Computed values

Crystal; Space group; expt.; Method; a-axis lattice constant [Å]; Cell parameter along the b axis [Å]; Lattice constant c [Å]; Mass density [g cm⁻³]; Mean nearest-neighbour (NN) spacing [Å]
BaEr2CoO5; Immm; a = 3.734, b = 5.77, c = 11.421 Å (diffraction, on the paper's own axes); PBEsol; 3.624; 5.716; 11.35; 8.627; 2.178